formula, space group, case, method, remark, result, expt.
Si2GeSn, Fmm2, "cobalt substituting for silicon, 1 in 16", r2SCAN, -, lattice parameter along the a axis 4.071 angstrom; b-axis lattice constant 9.555 angstrom; lattice parameter c 10.28 angstrom; mean dopant–neighbour distance over the 4 closest atoms 2.303 angstrom; ΔV/V (per-atom volumes) -1.671 %, -
SrLaCuTe3, Cmcm, "magnesium substituting for copper, 1 in 6", r2SCAN, -, lattice parameter along the a axis 4.450 angstrom; b-axis lattice constant 14.67 angstrom; lattice parameter c 12.01 angstrom; mean dopant–neighbour distance over the 4 closest atoms 2.769 angstrom; ΔV/V (per-atom volumes) 1.077 %, -
In6Ga4As5P3Sb2, Cm, -, PBEsol, -, cell volume per atom 26 Å³/atom, -
La4RuIr(100) surface, Cmmm, 18.8 Å film, r²SCAN+SOC, -, work function Φ 2.6 eV, -
TaTiCo5Ru, Pmm2, -, PBEsol, -, average DOS within approximately ±0.4 eV of the Fermi level 1.392 states/eV per atom; maximum zone-centre phonon frequency ω_max of the modelled cell 275.1 cm⁻¹, -
D022 NbAl3, -, "magnesium substituting for aluminum (site 1 of 2), 1 in 27", PBEsol, -, average DOS within approximately ±0.4 eV of the Fermi level 0.223 states/eV per atom, -
InGa3Al2N6, Pmm2, "C substituting for N (site 2 of 4), 1 in 12", r²SCAN+rVV10, "doubtful: the moment doesn't fit the electron count, so bands are partly filled on this k-mesh", total magnetic moment per cell 0.871 μ_B; maximum site-projected spin moment 0.219 μ_B, -
HgZn2Se2Te, P3m1, -, MS0, -, calculated minimum vertical band gap 0.207 eV, -
V5Pd(100) surface, C2/m, 4.4 Å film, r2SCAN, doubtful, total magnetic moment per atom 1.4 Bohr magnetons per atom, -
epsilon-Au3In, -, -, PBEsol, -, cell volume per atom 18 Å³/atom, volume 17.98 Å³/atom (diffraction)
Re3P4, P-1, "neutral vacant phosphorus site (next to 5 Re), 35-atom cell, Re-rich", PBEsol, -, defect formation energy 2.5 eV, -
LaCuNiGe2, Cmme, "Si substituting for Ge (5-fold site), 1 in 12", r2SCAN, -, average DOS within approximately ±0.4 eV of the Fermi level 0.416 states/eV per atom, -
Ti, P6/mmm, -, PBEsol, -, average DOS within approximately ±0.4 eV of the Fermi level 1.147 states/eV per atom, -
Rh3Al(100) surface, I4/mmm, 7.6 Å film, HSE06, doubtful: it includes the strain energy of another functional's geometry, surface energy 2.5 J m-2, -
Cd3Hg2Se2Te3(010) surface, Cm, 9.0 Å film, HSE06, -, calculated minimum vertical band gap 1.723 eV, -
Ba4SbTe2Br(100) surface, I4/mmm, 6.9 Å film, PBEsol, -, ionization potential 3.4 eV, -
MgCdZnSe3, P63mc, -, GAM, doubtful: it includes the strain energy of another functional's geometry, ΔHf -0.6 eV atom⁻¹, -
Ba2ZnNAs(010) surface, P21/m, 8.3 Å film, HSE06, -, avg. NN distance rNN 2.243 angstrom; film thickness (nucleus to nucleus) 6.326 angstrom; shortest nearest-neighbor distance 1.818 angstrom, -
Nb5Ru6Pt, C2/m, "Zr substituting for Nb (site 3 of 3), 1 in 10", r²SCAN+SOC, -, average DOS within approximately ±0.4 eV of the Fermi level 0.641 states/eV per atom, -
Mn3Co2(001) surface, C2/c, 5.8 Å film, PBEsol, doubtful, total magnetic moment per atom 1.4 Bohr magnetons per atom, -
Nb8Ir, I4/mmm, "(110) surface, 13.7 Å film", PBEsol, -, work function Φ 4.6 eV, -
TiAu2Ga, P4/mmm, -, PBEsol, -, average DOS within approximately ±0.4 eV of the Fermi level 0.691 states/eV per atom; spin polarisation of the electronic states near the Fermi level 0.89 %; maximum site-projected spin moment 0.602 μ_B, -
CoCu4(0001) surface, R-3m, 10.3 Å film, PBEsol, -, surface energy 1.6 J m-2, -
Ca2AuGa, Amm2, "(010) surface, 8.2 Å film", r2SCAN, -, work function Φ 3.1 eV, -
Ga2AlBAs4, Cm, "(010) surface, 5.7 Å film", HSE06, -, surface energy 0.7 J m-2, -
Al5PAsSb3, R3m, "silicon substituting for aluminum (next to 3 P and 1 Sb), 1 in 20", LDA, "doubtful: the moment doesn't fit the electron count, so bands are partly filled on this k-mesh", total magnetic moment per cell 0.555 μ_B; maximum site-projected spin moment 0.178 μ_B, -
Bi2Ge3O9, P63/m, "H substituting for O (next to 1 Ge), 1 in 18", r²SCAN0, -, calculated maximum gap around the Fermi energy 2.597 eV; calculated E_gap (HOMO-LUMO) 2.584 eV; total magnetic moment per cell 1 μ_B; maximum site-projected spin moment 0.415 μ_B, -
Ca2Fe2Ge2N(010) surface, C2/m, 3.9 Å film, PBEsol+DMFT, -, maximum long-time d-shell magnetic moment in the paramagnetic phase 0.797 μ_B; maximum instantaneous local moment of a d shell 1.945 μ_B; quasi-particle mass in units of the bare band mass 1.791, -
AuSb(010) surface, Pnma, 7.6 Å film, HSE06, -, calculated E_gap 0.0 eV, -
La3Ni4Si2, C2/m, -, HSE06, doubtful: it includes the strain energy of another functional's geometry, ΔHf -0.6 eV atom⁻¹, -
Ba2Sc2Au2Te5Se, Pm, -, HSE06, -, calculated E_gap 0.7 eV, -
V4Al3(100) surface, I4/mmm, 7.8 Å film, HISS, doubtful: it includes the strain energy of another functional's geometry, surface energy 2.5 J m-2, -